Calculated properties

With GFN1-xTB (tight binding), we obtain for Ag4Cl3Br (I-42m) a me* of 0.86 m_e.
With AM05, we obtain for BaPt3Cu2 (P6/mmm) an average DOS within approximately ±0.2 eV of the Fermi level of 0.498 states/eV per atom.
Calculations on NbAuPd (No. 67) with PBEsol (remark: doubtful: it relaxed to a cell whose proportions differ from the given one's by over 8%) yield a ΘD (elastic) of 246.7 K.
With PBEsol+DMFT, we obtain for Cu₃AgBr₄Cl₄ (No. 12) a largest local d moment surviving at long times in the paramagnet of 0.044 Bohr magnetons, a max. d-shell μ_inst of 0.427 Bohr magnetons and a quasiparticle mass renormalization of 1.008.
Calculations on Ge-III ([110]–[001] shear strain: +2.25%) with AK13 yield a computed smallest direct gap of 0.899 eV.
With r²SCAN+rVV10+SOC, we obtain for TaRe₃ (No. 129) a mean atomic volume of 15 A^3/atom.
With HISS+SOC, we obtain for Ca₂SrHf₂O₇ (No. 139) a mean atomic volume of 14 A^3/atom.
With HISS, we obtain for Cd₄HgSeTe₄ (No. 119) a computed smallest direct gap of 1.389 eV, a hole effective mass (harmonic mean over directions) of 0.230 m_e, an arithmetic mean of the Voigt and Reuss shear moduli of 16.57 GPa, a VRH Young's modulus of 44.32 GPa, an elastic stiffness c11 of 72.54 GPa and an elastic stiffness c12 of 25.83 GPa.
With PBEsol, we obtain for Zn7S3Te4 (Imm2) (+3% shear strain between [001] and [100]) a computed band-gap energy of 0.6 eV.
In experiments on FeAl (Pm-3m) at ambient pressure, the band gap is 0 eV (metallic, no gap). With PBEsol+DMFT, we obtain for FeAl (Imma) (at 6 GPa) a computed band-gap energy of 0.0 eV.
With HSE06, we obtain for Cs₃P (No. 191) a computed band-gap energy of 0.0 eV.
Calculations on CoAg₂Cu (No. 123) with SCAN yield a net magnetization of 0.5 μB/atom.
With HSEsol, we obtain for Co₂N (No. 58) (remark: without LO-TO splitting) a highest Γ-point phonon frequency of 673 cm^-1.
In experiments on CuBr (γ, cubic, F-43m) at ambient pressure, the band gap is 3.08 eV (direct, at low temperature). Calculations on zinc-blende CuBr (at 1 gigapascals) with DD-r²SCANH yield a computed smallest direct gap of 1.787 eV.
Experiment gives InN (F-43m) a band gap of 0.61 eV (zincblende, direct). With r²SCANh, we obtain for InN (No. 216) a computed band-gap energy of 0.4 eV.
Calculations on Ga6P2As3Sb (P3m1) with MS1 yield a mean atomic volume of 23 A^3/atom.
With PBEsol, we obtain for Rh7Ga (Fm-3m) a formation enthalpy of -0.2 eV/atom.
With PBEsol, we obtain for Nb₃TiC₂Ge₂ (No. 156) an elastic stiffness c33 of 281.1 GPa, an elastic stiffness c44 of 159.8 GPa, a polycrystalline Poisson's ratio ν (Hill average) of 0.294, a longitudinal acoustic velocity (polycrystalline average) of 6.528 km s⁻¹, a transverse wave speed cT in a polycrystalline solid of 3.523 km s⁻¹ and a ΘD (elastic) of 488.2 K.
Calculations on AuRhS2 (R-3m) with PBEsol yield a computed smallest direct gap of 1.102 eV.
With r²SCAN, we obtain for Fe2Ni3Pd (P4/mmm) a mean atomic volume of 12 A^3/atom.
With PBEsol, we obtain for GaB₂N₂P (No. 119) (biaxial ε∥ = +1.2%, (001) plane) a length of lattice vector a of 3.011 Å, a unit-cell edge length c of 12.83 Å, a density ρ of 4.292 g cm⁻³, a nearest-neighbor distance averaged over all atoms of 1.785 Å, a shortest Ga nearest-neighbour distance of 1.925 Å and a first-shell Ga bond distance (max.) of 1.925 Å.
With PET-OMat-S (machine-learned potential), we obtain for KHBr2 (R-3m) a mean atomic volume of 38 A^3/atom.
Calculations on In₃AlAs₂Sb₂ (No. 35) with CAM-B3LYP yield a computed smallest direct gap of 2.783 eV.
With PET-OMat-S (machine-learned potential), we obtain for LiLuTe2 (P3m1) (remark: without LO-TO splitting) a highest Γ-point phonon frequency of 310 cm^-1.
Calculations on ZrRhNiZn (No. 216) with r²SCAN+rVV10 yield a mean atomic volume of 15 A^3/atom.
With r²SCAN, we obtain for LuIn₂GaO₆ (No. 187) a formation enthalpy of -2.3 eV/atom.
Calculations on Cd₄S₂SeTe (No. 115) with PET-MAD-S 1.6 (machine-learned potential) yield an elastic stiffness c44 of 22.93 GPa, a polycrystalline Poisson's ratio ν (Hill average) of 0.356, a longitudinal acoustic velocity (polycrystalline average) of 3.696 km s⁻¹, a transverse wave speed cT in a polycrystalline solid of 1.749 km s⁻¹ and a ΘD (elastic) of 191.8 K.
Calculations on Cu2MnSnOSe3 (Cm) with PBEsol yield a longitudinal acoustic velocity (polycrystalline average) of 4.062 km s⁻¹, a transverse wave speed cT in a polycrystalline solid of 1.757 km s⁻¹ and a ΘD (elastic) of 218.5 K.
Calculations on MoPAs (No. 36) with HISS yield a computed band-gap energy of 0.0 eV.
Calculations on Cs₂SeBr₆ (No. 225) with HSE06 yield a computed smallest direct gap of 2.866 eV.
Calculations on LaSrMg₄ (No. 216) with WC yield a computed band-gap energy of 0.0 eV.
Calculations on Ga₃AlSbAs₃ (No. 25) with GFN1-xTB (tight binding) yield a softest optical mode frequency at q = 0 (negative if unstable) of 18.95 cm^-1.